Crystal & Space group & System & Functional & Computed lowest direct band-gap energy E_dir [eV] & experimental value \\
\hline
Li2TaNbO6 & R3 & - & revTPSS & 3.596 & - \\
AlPS4 & P-42c & - & HSE06@PBE & 3.935 & - \\
tetragonal LaOF & P4/nmm & - & PBEsol & 4.907 & - \\
ordered Mg0.5Zn0.5O & Pmn21 & (001) biaxial strain, ε = +0.8% & PBEsol & 1.730 & Mg0.5Zn0.5O (alloy, P63mc): band gap = 4.5 eV (film) \\
copper indium chloride CuInCl4 & Cmmm & pressure: 6 GPa & GW (G0W0 from PBE) & 1.149 & - \\
magnesium indium aluminum oxide MgInAlO4 & Imma & [001] axis strained uniaxially by +2% & r2SCAN & 3.385 & - \\
InGaSSe & P3m1 & - & PBE+D3(BJ) & 0.521 & - \\
W3MoS2Se6 & P3m1 & -3% uniaxial deformation along [1-100], cell otherwise fixed & HSE06@PBE & 1.890 & - \\
Ga2AlPAs2 & Cm & - & HSE06@PBE & 2.137 & - \\
ordered Al0.75Ga0.25As & R3m & - & PBEsol & 1.178 & Al0.75Ga0.25As (alloy, F-43m): smallest direct gap = 2.42 eV (300 K, Schottky barrier photoresponse) \\
SrPbZr2O6 & Pmm2 & +0.8% biaxial strain in the (010) plane & GW (G0W0 from PBEsol) & 4.491 & - \\
SiO2 & P6222 & (10-10) biaxial strain, ε = +2.4% & GLLB-SC & 9.672 & unstrained SiO2 (P42/mnm): optical gap = 8.75 eV (single crystal, 290 K, optical absorption threshold) \\
rutile-type ZnF2 & - & +1.6% uniaxial deformation along [100], cell otherwise fixed & HSE06@PBE & 6.086 & unstrained ZnF2 (P42/mnm): band gap = 7.0 eV \\
ordered Hg0.25Zn0.75Se & P3m1 & cell parameters taken from HgZn3S4 & r2SCAN & 1.096 & - \\
B6N5As & Cm & pressure: 8 GPa & LAK & 1.716 & - \\
GaAlB2As4 & Pmm2 & - & LDA & 1.051 & - \\